Calculated properties

Ga₂S₂Te in I4₁md, neutral lithium interstitial, 30-atom cell / DFT (r2SCAN) / theoretical largest gap near EF 2.205 eV / theoretical energy separation between the highest filled and lowest empty states 0.000 eV
monoclinic HfO2 in P21/c / AM05 / theoretical largest gap near EF 3.911 eV / theoretical energy separation between the highest filled and lowest empty states 3.911 eV; vs measured: band gap 5.7 eV (monoclinic)
CuAu-I InAlAs₂ / r²SCAN+D3(BJ) / theoretical largest gap near EF 1.298 eV / theoretical energy separation between the highest filled and lowest empty states 1.298 eV
KBBF (Be₂KBO₃F₂) in R32, germanium at the boron position, 1 in 4 / DFT (PBEsol) / theoretical largest gap near EF 3.469 eV / theoretical energy separation between the highest filled and lowest empty states 0.980 eV; vs measured: undoped Be2KBO3F2 (R32): optical gap 8.45 eV (UV absorption edge)